Q: What does r2SCAN give for CuAl8 in I4/mmm, tetragonal?
A: The a-axis lattice constant is 8.380 Å, the c lattice constant is 3.937 Å, the density is 3.356 g/cc, the average nearest-neighbor distance is 2.743 Å, the distance from copper to the closest atom in its first coordination shell is 2.755 Å and the maximum first-shell Cu–neighbour separation r_max is 2.759 Å.

Task: estimate the r2SCAN+D3(BJ) result for C5H5BO4 in P21/c, monoclinic (+1.2% biaxial strain in the (001) plane).
Answer: a-axis lattice constant 3.656 Å, unit-cell edge length b 14.36 Å, c lattice constant 11.13 Å, density 1.601 g/cc, average nearest-neighbor distance 1.142 Å and distance from boron to the closest atom in its first coordination shell 1.355 Å
Measurements on C5H5BO4 (P21/c) find a = 3.66, b = 14.252, c = 11.447 Å (100 K, on the paper's own axes).

Q: What does r2SCAN give for Sc3InAlN5 in R3m, rhombohedral (at 4 GPa)?
A: The a-axis lattice constant is 3.144 Å, the c lattice constant is 38.13 Å, the density is 5.292 g/cc, the average nearest-neighbor distance is 2.197 Å, the distance from scandium to the closest atom in its first coordination shell is 2.210 Å and the maximum first-shell Sc–neighbour separation r_max is 2.235 Å.

Q: What does HSE06 give for CaTl2CdF6 in P4/mmm, tetragonal (at 3 GPa)?
A: The a-axis lattice constant is 4.407 Å, the c lattice constant is 8.800 Å, the density is 6.559 g/cc, the average nearest-neighbor distance is 2.377 Å and the mean distance d_avg of the 6 nearest atoms from the Ca site is 2.206 Å.

Q: What does HSE06 give for thortveitite-type Sc2Ge2O7 (at 12 GPa)?
A: The a-axis lattice constant is 6.458 Å, the unit-cell edge length b is 8.389 Å, the c lattice constant is 4.816 Å, the density is 4.509 g/cc, the distance from scandium to the closest atom in its first coordination shell is 2.031 Å and the maximum first-shell Sc–neighbour separation r_max is 2.129 Å.

Q: What does r2SCAN give for Ti3NiS6 in R-3, rhombohedral?
A: The a-axis lattice constant is 5.883 Å, the c lattice constant is 16.93 Å, the density is 3.874 g/cc and the average nearest-neighbor distance is 2.388 Å.
In experiments on it, a = 5.88, c = 16.98 Å (diffraction).

Q: What does r2SCAN+D3(BJ) give for FeNb2S6 in Cm, monoclinic (Cm order with 67% unlike pairs)?
A: The a-axis lattice constant is 5.585 Å, the unit-cell edge length b is 9.667 Å, the c lattice constant is 6.332 Å, the density is 4.406 g/cc and the average nearest-neighbor distance is 2.338 Å.

Q: What does r2SCAN give for TaZn7 in Fm-3m, cubic?
A: The a-axis lattice constant is 7.796 Å, the density is 8.954 g/cc, the average nearest-neighbor distance is 2.756 Å, the distance from tantalum to the closest atom in its first coordination shell is 2.756 Å and the maximum first-shell Ta–neighbour separation r_max is 2.756 Å.

Task: estimate the r2SCAN result for L10 AuCu (+1.6% uniaxial strain along [110]).
Answer: a-axis lattice constant 2.883 Å, c lattice constant 3.492 Å, density 14.90 g/cc, average nearest-neighbor distance 2.684 Å, distance from copper to the closest atom in its first coordination shell 2.684 Å and maximum first-shell Cu–neighbour separation r_max 2.883 Å
Experiment gives unstrained AuCu (tetra-auricupride, P4/mmm) a density of 15.03 g/cm³. Experiment gives unstrained AuCu (P4/mmm) a = 2.8, c = 3.67 Å (X-ray diffraction).

Task: estimate the r2SCAN result for Ca2TaZrO6 in R3.
Answer: a-axis lattice constant 5.636 Å, c lattice constant 14.00 Å, density 5.801 g/cc and average nearest-neighbor distance 2.091 Å

Q: What does r2SCAN give for B19 WIr in Pmma (+1.2% uniaxial strain along [001])?
A: The a-axis lattice constant is 4.436 Å, the unit-cell edge length b is 2.763 Å, the c lattice constant is 4.884 Å, the density is 20.86 g/cc, the average nearest-neighbor distance is 2.716 Å and the distance from iridium to the closest atom in its first coordination shell is 2.716 Å.
When WIr (Pmma) is measured, a = 4.452, b = 2.76, c = 4.811 Å (on the paper's own axes).

Task: estimate the HSE06 result for SrZrTeO6 in P312, trigonal (at 3 GPa).
Answer: a-axis lattice constant 5.374 Å, c lattice constant 5.175 Å, density 5.163 g/cc, average nearest-neighbor distance 2.002 Å, distance from oxygen to the closest atom in its first coordination shell 1.914 Å and maximum first-shell O–neighbour separation r_max 2.090 Å

Q: What does r2SCAN give for MoN in Pnma (-2.4% uniaxial strain along [001])?
A: The a-axis lattice constant is 5.670 Å, the unit-cell edge length b is 2.869 Å, the c lattice constant is 4.901 Å, the density is 9.159 g/cc, the average nearest-neighbor distance is 2.147 Å and the distance from molybdenum to the closest atom in its first coordination shell is 2.147 Å.
In the lab, unstrained MoN (hexagonal) shows a density of 9.18 g/cm³ (theoretical (full) density).

Q: What does HSE06+D3 give for C4H8N2O2S in P-1, triclinic?
A: The a-axis lattice constant is 5.725 Å, the unit-cell edge length b is 7.110 Å, the c lattice constant is 8.693 Å, the density is 1.520 g/cc and the average nearest-neighbor distance is 1.159 Å.
Experimentally, it has a = 5.777 Å (single crystal, 173 K, single-crystal diffraction, on the paper's own axes).

Q: What does PBEsol give for Sn4Te3Se in Pm-3m?
A: The a-axis lattice constant is 6.189 Å, the density is 6.561 g/cc and the average nearest-neighbor distance is 3.094 Å.

Q: What does r2SCAN give for Zr2In2C in R-3m, rhombohedral?
A: The a-axis lattice constant is 3.371 Å, the c lattice constant is 30.76 Å, the density is 6.981 g/cc and the average nearest-neighbor distance is 2.506 Å.

Task: estimate the r2SCAN result for In3Ga5P5As3 in Pmm2.
Answer: a-axis lattice constant 4.014 Å, unit-cell edge length b 4.020 Å, c lattice constant 22.94 Å, density 4.811 g/cc and average nearest-neighbor distance 2.445 Å

Q: What does PBEsol give for PuAl3 in R-3m (remark: not the ground state)?
A: The a-axis lattice constant is 6.055 Å, the c lattice constant is 21.25 Å, the density is 7.202 g/cc, the average nearest-neighbor distance is 2.886 Å, the distance from plutonium to the closest atom in its first coordination shell is 2.961 Å and the maximum first-shell Pu–neighbour separation r_max is 3.030 Å.
As measured, PuAl3 (hexagonal, P63/mmc) has a density of 6.894 g/cm³ (form stable below 1188 K, X-ray density).

Q: What does r2SCAN+D3(BJ) give for C22H12S2 in P21, monoclinic?
A: The a-axis lattice constant is 6.080 Å, the unit-cell edge length b is 7.569 Å, the c lattice constant is 16.14 Å, the density is 1.525 g/cc, the average nearest-neighbor distance is 1.205 Å and the conventional unit-cell parameter β is 93.46 deg.
Experiment gives C22H12S2 (P21) a = 6.187, b = 7.662, c = 16.21 Å (single crystal, 293 K, single-crystal X-ray diffraction, on the paper's own axes).

Task: estimate the rev-vdW-DF2 result for Sn2Hg2SeTe3 in P3m1, trigonal.
Answer: a-axis lattice constant 4.441 Å, c lattice constant 17.53 Å, density 6.101 g/cc and average nearest-neighbor distance 2.847 Å

Q: What does r2SCAN give for V4Mo3Ru2 in P-3m1, trigonal?
A: The a-axis lattice constant is 4.290 Å, the c lattice constant is 7.933 Å, the density is 9.109 g/cc, the average nearest-neighbor distance is 2.603 Å, the distance from ruthenium to the closest atom in its first coordination shell is 2.577 Å and the maximum first-shell Ru–neighbour separation r_max is 3.047 Å.

Q: What does r2SCAN give for MnPdN2 in I-42d, tetragonal?
A: The a-axis lattice constant is 4.579 Å, the c lattice constant is 8.468 Å and the density is 7.086 g/cc.

Task: estimate the HSE06 result for Sc6AsN5 in P31m, trigonal (-0.5% biaxial strain in the (0001) plane).
Answer: a-axis lattice constant 6.306 Å, c lattice constant 5.481 Å, density 3.648 g/cc, average nearest-neighbor distance 2.125 Å, distance from arsenic to the closest atom in its first coordination shell 2.564 Å and maximum first-shell As–neighbour separation r_max 2.790 Å

Q: What does r2SCAN give for CrRu3 in Pmm2?
A: The a-axis lattice constant is 2.690 Å, the unit-cell edge length b is 4.212 Å, the c lattice constant is 4.615 Å, the density is 11.28 g/cc and the average nearest-neighbor distance is 2.600 Å.